Computed values

Pt6CoNiSi8 (Cm), +3% biaxial strain in the (001) plane by DFT (PBEsol) => unit cell dimension a 12.10 angstrom, b 7.283 angstrom, unit-cell edge length c 5.299 angstrom, theoretical density 10.76 g cm⁻³, mean nearest-neighbour (NN) spacing 2.375 angstrom, shortest bond length from Si to its first coordination sphere 2.332 angstrom
ZrHfSe2Te2, two-dimensional crystal by DFT (PBE) => unit cell dimension a 3.829 angstrom, b 6.732 angstrom, mean nearest-neighbour (NN) spacing 2.764 angstrom, thickness excluding van der Waals radii 3.743 angstrom, shortest bond length from Te to its first coordination sphere 2.905 angstrom, longest Te bond length in the first coordination shell 2.911 angstrom
Hg2SSe (No. 156), -2.25% (0001) biaxial strain by DFT (PBE) => unit cell dimension a 4.238 angstrom, unit-cell edge length c 7.236 angstrom, theoretical density 7.556 g cm⁻³, mean nearest-neighbour (NN) spacing 2.607 angstrom, shortest bond length from Se to its first coordination sphere 2.673 angstrom, longest Se bond length in the first coordination shell 2.698 angstrom
ScSi2TaO8 (No. 119) by DFT (PBEsol) => unit cell dimension a 6.489 angstrom, unit-cell edge length c 5.916 angstrom, theoretical density 5.467 g cm⁻³, mean nearest-neighbour (NN) spacing 1.704 angstrom, shortest bond length from Si to its first coordination sphere 1.631 angstrom, longest Si bond length in the first coordination shell 1.632 angstrom
CsGeI3 (R3m) by DFT (PBEsol) => unit cell dimension a 8.269 angstrom, unit-cell edge length c 10.50 angstrom, theoretical density 4.697 g cm⁻³, mean nearest-neighbour (NN) spacing 3.039 angstrom, shortest bond length from I to its first coordination sphere 2.765 angstrom, longest I bond length in the first coordination shell 2.765 angstrom; vs experimental value: a = 8.358, c = 10.61 Å (293 K, diffraction)
MoWS3Te (No. 156) by PBE+D3(BJ) => unit cell dimension a 3.233 angstrom, unit-cell edge length c 25.09 angstrom, theoretical density 7.364 g cm⁻³, mean nearest-neighbour (NN) spacing 2.462 angstrom, shortest bond length from S to its first coordination sphere 2.399 angstrom, longest S bond length in the first coordination shell 2.424 angstrom
ZrBaO2Cl2 (No. 99), pressure: 16 GPa by DFT (PBEsol) => unit cell dimension a 3.681 angstrom, unit-cell edge length c 6.876 angstrom, theoretical density 5.909 g cm⁻³, mean nearest-neighbour (NN) spacing 2.384 angstrom, shortest bond length from Zr to its first coordination sphere 2.049 angstrom, longest Zr bond length in the first coordination shell 2.049 angstrom
Ni6GeSi5 (No. 25), -1.2% (001) biaxial strain by DFT (PBEsol) => unit cell dimension a 2.986 angstrom, b 3.226 angstrom, unit-cell edge length c 14.19 angstrom, theoretical density 6.867 g cm⁻³, mean nearest-neighbour (NN) spacing 2.337 angstrom, shortest bond length from Si to its first coordination sphere 2.323 angstrom
Hg (No. 194) by DFT (PBEsol) (remark: doubtful) => unit cell dimension a 3.244 angstrom
MoWSe4 (No. 51), +1% (100) biaxial strain by PBE+D3(BJ) => unit cell dimension a 12.69 angstrom, b 3.310 angstrom, unit-cell edge length c 5.734 angstrom, theoretical density 8.214 g cm⁻³, mean nearest-neighbour (NN) spacing 2.535 angstrom, shortest bond length from W to its first coordination sphere 2.533 angstrom
SnGeO4 (Cmmm) by DFT (PBEsol) => unit cell dimension a 6.451 angstrom, b 6.561 angstrom, unit-cell edge length c 3.058 angstrom, theoretical density 6.551 g cm⁻³, mean nearest-neighbour (NN) spacing 1.929 angstrom, shortest bond length from O to its first coordination sphere 1.884 angstrom
Cu3Co5 (No. 187), -1.2% (0001) biaxial strain by DFT (PBE) => unit cell dimension a 2.485 angstrom, unit-cell edge length c 16.70 angstrom, theoretical density 9.025 g cm⁻³, mean nearest-neighbour (NN) spacing 2.474 angstrom, shortest bond length from Cu to its first coordination sphere 2.485 angstrom, longest Cu bond length in the first coordination shell 2.597 angstrom